Calculated properties

1. Zr3Ge3N8 (space group C2): SevenNet-l3i5 (machine-learned potential) Hill-averaged shear modulus GH 57.12 GPa, E_VRH 151.4 GPa, Poisson's ratio (Voigt–Reuss–Hill average) 0.325, isotropic aggregate VP 6.333 km/s, S-wave velocity of the polycrystalline material 3.226 km/s, Debye temperature from elastic wave velocities 457.2 K
2. ordered Hf0.5Zr0.5SiO4 (space group I-4m2): MACE-MPA-0 (machine-learned potential) Hill-averaged shear modulus GH 96.75 GPa, E_VRH 251.0 GPa, C11 367.4 GPa, C12 68.65 GPa, C13 140.3 GPa, C33 459.0 GPa
3. Ni3AgCu2Sn2 (space group Pmm2): PET-OMat-S (machine-learned potential) Hill-averaged shear modulus GH 35.57 GPa, E_VRH 97.48 GPa
4. Ga3P2As (space group P3m1): r2SCAN+rVV10 Hill-averaged shear modulus GH 54.40 GPa, E_VRH 134.5 GPa, C11 167.7 GPa, C12 47.84 GPa, C13 39.17 GPa
5. TiIrCoNi (space group Pmmm): SevenNet-l3i5 (machine-learned potential) Hill-averaged shear modulus GH 64.53 GPa, E_VRH 174.1 GPa, Poisson's ratio (Voigt–Reuss–Hill average) 0.349, isotropic aggregate VP 4.897 km/s, S-wave velocity of the polycrystalline material 2.357 km/s, Debye temperature from elastic wave velocities 337.4 K
6. zinc blende hafnium monocarbide: PET-OMat-S (machine-learned potential) Hill-averaged shear modulus GH 47.67 GPa, E_VRH 129.6 GPa, C11 194.6 GPa, C12 133.1 GPa, C44 64.00 GPa [experiment: HfC (B1 NaCl, Fm-3m): shear modulus 195 GPa (298 K); HfC (Fm-3m): Young's modulus 421 GPa (298 K)]
7. Zr3CrN4 (space group Pm-3m): SevenNet-0 (machine-learned potential) Hill-averaged shear modulus GH 113.6 GPa, E_VRH 300.6 GPa, C11 527.9 GPa, C12 160.1 GPa, C44 81.43 GPa
8. IrCu2Al (space group Cmmm): SevenNet-l3i5 (machine-learned potential) Hill-averaged shear modulus GH 59.27 GPa, E_VRH 160.7 GPa, Poisson's ratio (Voigt–Reuss–Hill average) 0.355, isotropic aggregate VP 4.962 km/s, S-wave velocity of the polycrystalline material 2.350 km/s, Debye temperature from elastic wave velocities 331.5 K
9. ordered InP0.5As0.5 (space group P3m1): GFN1-xTB (tight binding) Hill-averaged shear modulus GH 18.81 GPa, E_VRH 51.13 GPa, C11 86.40 GPa, C12 50.67 GPa, C13 40.57 GPa, C33 109.5 GPa
10. ordered HgSe0.5Te0.5 (space group R3m): Stillinger-Weber (force field) Hill-averaged shear modulus GH 16.06 GPa, E_VRH 43.19 GPa, C11 69.68 GPa, C12 35.92 GPa, C13 33.33 GPa, C33 72.72 GPa
11. ordered GeS1.5Se0.5 (space group Imm2): MACE-MPA-0 (machine-learned potential) Hill-averaged shear modulus GH 28.51 GPa, E_VRH 73.38 GPa, Poisson's ratio (Voigt–Reuss–Hill average) 0.287, isotropic aggregate VP 4.717 km/s, S-wave velocity of the polycrystalline material 2.579 km/s, Debye temperature from elastic wave velocities 311.9 K
12. zirconium orthosilicate (space group I-4m2): PBEsol Hill-averaged shear modulus GH 63.31 GPa, E_VRH 171.9 GPa, C11 324.5 GPa, C12 120.2 GPa, C13 151.1 GPa [experiment: ZrSiO4 (I41/amd): shear modulus 109.3 GPa (single crystal, 295 K, Voigt-Reuss-Hill average of measured adiabatic elastic constants); ZrSiO4 (zircon, I41/amd): Young's modulus 195 GPa (298 K)]
13. ordered Sn0.75Si0.25O2 (space group R-3): rigid-ion Morse (force field) Hill-averaged shear modulus GH 111.8 GPa, E_VRH 291.5 GPa, C11 448.5 GPa, C12 188.1 GPa, C13 124.1 GPa, C33 468.2 GPa
14. SnPtS2Se2 (space group Pm): PBE+D3(BJ) Hill-averaged shear modulus GH 28.31 GPa, E_VRH 70.22 GPa, Poisson's ratio (Voigt–Reuss–Hill average) 0.240
15. ZnSnO2 (space group I4mm): SevenNet-0+D3(BJ) (machine-learned potential) Hill-averaged shear modulus GH 16.44 GPa, E_VRH 46.33 GPa, C11 105.2 GPa, C12 103.6 GPa, C13 49.11 GPa, C33 151.9 GPa
16. Tl2SnF6 (space group P-3m1): PBEsol Hill-averaged shear modulus GH 12.43 GPa, E_VRH 33.18 GPa, C11 56.82 GPa, C12 30.61 GPa, C13 23.76 GPa
17. cubic cerium dioxide: PET-OMat-S (machine-learned potential) Hill-averaged shear modulus GH 70.93 GPa, E_VRH 187.3 GPa, C11 334.8 GPa, C12 93.36 GPa, C44 48.95 GPa [experiment: shear modulus 82.7 GPa (cubic fluorite, ceramic, ultrasonic shear sound speed and XRD density), Young's modulus 215 GPa (polycrystal, nanoindentation), C11 403 GPa (Brillouin scattering), C12 105 GPa (Brillouin scattering), C44 60 GPa (fluorite, single crystal, 298 K)]
18. ordered Ti0.5Zr0.5SSe (space group P3m1): PBE+D3(BJ) (remark: doubtful) Hill-averaged shear modulus GH 26.85 GPa, E_VRH 65.34 GPa, C11 116.5 GPa, C12 28.56 GPa, C13 11.60 GPa, C33 47.65 GPa
19. FeSi-type osmium monosilicide (space group P213): PBEsol Hill-averaged shear modulus GH 84.07 GPa, E_VRH 225.2 GPa, C11 275.4 GPa, C12 212.7 GPa, C44 158.6 GPa
20. aluminum (space group Fm-3m): EAM (force field) Hill-averaged shear modulus GH 25.65 GPa, E_VRH 69.06 GPa, C11 104.6 GPa, C12 59.97 GPa, C44 28.15 GPa, Poisson's ratio (Voigt–Reuss–Hill average) 0.346 [experiment: shear modulus 25 GPa, Young's modulus 68.9 GPa (wire), C11 108.2 GPa (fcc, single crystal, 298 K), C12 61 GPa (fcc, single crystal, 298 K), C44 28.34 GPa (single crystal, 300 K), Poisson's ratio 0.345 (fcc)]
21. In2GaNAs2 (space group P3m1): MACE-MPA-0 (machine-learned potential) Hill-averaged shear modulus GH 26.43 GPa, E_VRH 69.85 GPa, C11 108.5 GPa, C12 44.13 GPa, C13 38.96 GPa, C33 126.1 GPa
22. hcp rhenium (space group P63/mmc): EAM (force field) Hill-averaged shear modulus GH 168.9 GPa, E_VRH 441.6 GPa, C11 611.7 GPa, C12 299.7 GPa, C13 234.0 GPa, C33 681.4 GPa [experiment: shear modulus 178 GPa (hexagonal), Young's modulus 460 GPa (hcp, 293 K, in tension), C11 618.2 GPa (hexagonal, single crystal, 298 K), C12 274.91 GPa (hcp, single crystal, 298 K, adiabatic), C13 207.8 GPa (hexagonal, single crystal, 298 K), C33 682.7 GPa (single crystal, 300 K)]
23. ordered In0.5Al0.5Sb (space group R3m), on the lattice of InGaSb2: PBE Hill-averaged shear modulus GH 23.55 GPa, E_VRH 59.41 GPa, C11 76.65 GPa, C12 26.00 GPa, C13 21.45 GPa
24. ordered Mg0.5Cd0.5Se0.75Te0.25 (space group P3m1): SevenNet-0 (machine-learned potential) Hill-averaged shear modulus GH 13.14 GPa, E_VRH 35.69 GPa, C11 60.00 GPa, C12 34.45 GPa, C13 30.10 GPa, C33 66.30 GPa
25. InPb (space group R-3m): PET-OMat-S (machine-learned potential) Hill-averaged shear modulus GH 6.55 GPa, E_VRH 18.55 GPa, C11 47.41 GPa, C12 37.11 GPa, C13 26.16 GPa, C33 57.59 GPa
26. MgAg3 (space group Cmmm): PET-OMAD-S (machine-learned potential) Hill-averaged shear modulus GH 22.27 GPa, E_VRH 61.67 GPa, Poisson's ratio (Voigt–Reuss–Hill average) 0.385, isotropic aggregate VP 3.746 km/s, S-wave velocity of the polycrystalline material 1.623 km/s, Debye temperature from elastic wave velocities 211.9 K
27. Sn2C3Si3 (space group P3m1): MACE-MPA-0 (machine-learned potential) Hill-averaged shear modulus GH 34.72 GPa, E_VRH 92.78 GPa, C11 146.9 GPa, C12 66.74 GPa, C13 60.53 GPa, C33 183.0 GPa
28. SC16 aluminum arsenide: MACE-MPA-0 (machine-learned potential) Hill-averaged shear modulus GH 34.56 GPa, E_VRH 87.52 GPa, C11 103.9 GPa, C12 41.65 GPa, C44 37.04 GPa, Poisson's ratio (Voigt–Reuss–Hill average) 0.266 [experiment: AlAs (F-43m): shear modulus 44 GPa, Young's modulus 116 GPa; AlAs (zincblende, F-43m): Poisson's ratio 0.3]
29. Sc3HfRu8 (space group R3m): PET-OMat-S (machine-learned potential) Hill-averaged shear modulus GH 49.78 GPa, E_VRH 137.9 GPa, C11 285.2 GPa, C12 165.2 GPa, C13 148.1 GPa, C33 302.6 GPa
30. B1 potassium bromide: PBEsol Hill-averaged shear modulus GH 8.19 GPa, E_VRH 20.90 GPa, C11 36.97 GPa, C12 4.80 GPa, C44 5.03 GPa [experiment: shear modulus 7.2 GPa (rocksalt), Young's modulus 26.9 GPa (cubic, single crystal), C11 34.68 GPa (cubic, single crystal, 298 K), C12 5.8 GPa (adiabatic), C44 5.05 GPa (single crystal, 293 K, ultrasonic)]
31. CoCuIn3 (space group P3m1): MACE-MPA-0 (machine-learned potential) Hill-averaged shear modulus GH 37.95 GPa, E_VRH 99.38 GPa, C11 128.3 GPa, C12 68.26 GPa, C13 52.14 GPa, C33 184.5 GPa
32. Fe2PtNi (space group Cmmm): EAM (force field) Hill-averaged shear modulus GH 49.33 GPa, E_VRH 135.1 GPa, Poisson's ratio (Voigt–Reuss–Hill average) 0.369, isotropic aggregate VP 4.301 km/s, S-wave velocity of the polycrystalline material 1.959 km/s, Debye temperature from elastic wave velocities 288.8 K